r2SCAN+rVV10 run on orthorhombic Zr2TiVSi4 (Pmm2) finished: calculated band gap = 0.00 eV
PBEsol run on tetragonal La3Ti2N3O4 (I-4m2), (001) plane strained biaxially by -4.5%, remaining dimensions unchanged finished: calculated band gap = 1.02 eV
HSE06@PBE run on orthorhombic ordered Ge0.625Si0.375 (Pmm2) finished: calculated band gap = 1.04 eV
HSE06 run on monoclinic In2GaAlAs4 (Cm) finished: calculated band gap = 0.76 eV
r²SCAN run on monoclinic Ta3VO10 (Pm), (001) plane strained biaxially by +1.6%, remaining dimensions unchanged finished: calculated band gap = 1.67 eV
HSE06@PBE run on rhombohedral AlIn2GaO6 (R3) finished: calculated band gap = 3.77 eV
mBJ run on tetragonal ordered Sn0.25Si0.75O2 (P-4) finished: calculated band gap = 6.03 eV
LDA run on hexagonal MoSb (P-6m2) finished: calculated band gap = 0.00 eV
HSE06 run on monoclinic LuScTi2O7 (C2/m) finished: calculated band gap = 5.41 eV
HSE06 run on In2GaN3 (Imm2) finished: calculated band gap = 1.08 eV
HSE06 run on tetragonal Hf2NbTiO8 (I-42m) finished: calculated band gap = 2.17 eV
PBE run on paraelectric LiNbO3 (R-3c), at 1.5 GPa finished: calculated band gap = 2.58 eV; vs expt.: LiNbO3 (R3c) at ambient pressure: optical gap 3.8 eV (single crystal, approximate, absorption edge at 330 nm)
rSCAN run on AlB2-type ScB2 (P6/mmm) finished: calculated band gap = 0.00 eV; vs expt.: band gap 0 eV (a metal, no gap)
HSE03 run on rhombohedral LuAlO3 (R-3), at the lattice parameters of ScAlO3 finished: calculated band gap = 6.49 eV
HSE06 run on InAgO (P-42m) finished: calculated band gap = 0.00 eV
HSE06@PBE run on rhombohedral ordered In0.5Ga1.5O3 (R-3), R-3 ordering, 50% unlike pairs finished: calculated band gap = 3.69 eV; vs expt.: In0.5Ga1.5O3 (alloy): band gap 4.55 eV (PLD film)
PBEsol run on β-quartz SiO2, +3% uniaxial strain parallel to [0001] finished: calculated band gap = 5.38 eV; vs expt.: unstrained SiO2 (amorphous, fused silica): band gap 9.0 eV (298 K)
optB88-vdW run on Fe6PtNi (P4/mmm), -2% biaxial strain in the (001) plane finished: calculated band gap = 0.00 eV
PBEsol run on rhombohedral BaSrPI (R3m) finished: calculated band gap = 1.32 eV
HSE06@PBE run on monoclinic TaNbO5 (P2/m) finished: calculated band gap = 4.58 eV
HSEsol run on wurtzite AlN, (10-10) plane strained biaxially by -2.4%, remaining dimensions unchanged finished: calculated band gap = 5.70 eV; vs expt.: unstrained AlN (P63mc): band gap 6.1 eV (direct)
HSE06@PBE run on tetragonal Sr2HfZrO6 (P4/mmm) finished: calculated band gap = 5.36 eV
LAK run on tetragonal InBP2 (P-4m2), biaxial ε_∥ = +3%, (001) plane finished: calculated band gap = 0.92 eV
HSE06@PBE run on rhombohedral InAlO3 (R32), (10-10) plane strained biaxially by -3.6%, remaining dimensions unchanged finished: calculated band gap = 4.44 eV
GFN1-xTB (tight binding) run on TaW3S2Se6 (Pm) finished: calculated band gap = 0.00 eV
HSEsol run on monoclinic MoSn2Se6 (C2/m) (remark: not the ground state) finished: calculated band gap = 0.00 eV
RPBE run on rock-salt MgS (Fm-3m), -0.5% uniaxial strain along [001] finished: calculated band gap = 2.84 eV
r²SCAN run on Re3B (Cmcm), -1% uniaxial strain along [100] finished: calculated band gap = 0.00 eV; vs expt.: unstrained Re3B (Cmcm): band gap 0 eV (a metal, no gap)
PBEsol run on orthorhombic ordered Ta0.5Nb0.5N (Imm2), biaxial ε_∥ = +3%, (001) plane finished: calculated band gap = 0.38 eV
HSE06 run on HfMoTe4, 2D form, in-plane ε_xx = ε_yy = +1.6% finished: calculated band gap = 0.00 eV
PBE run on monoclinic Ta3Zr2NbN3 (Cm), biaxial ε_∥ = +0.5%, (001) plane finished: calculated band gap = 0.00 eV
PBEsol run on orthorhombic ZrPtSi (Pnma), [100], [001] shear strain component = +0.75% finished: calculated band gap = 0.00 eV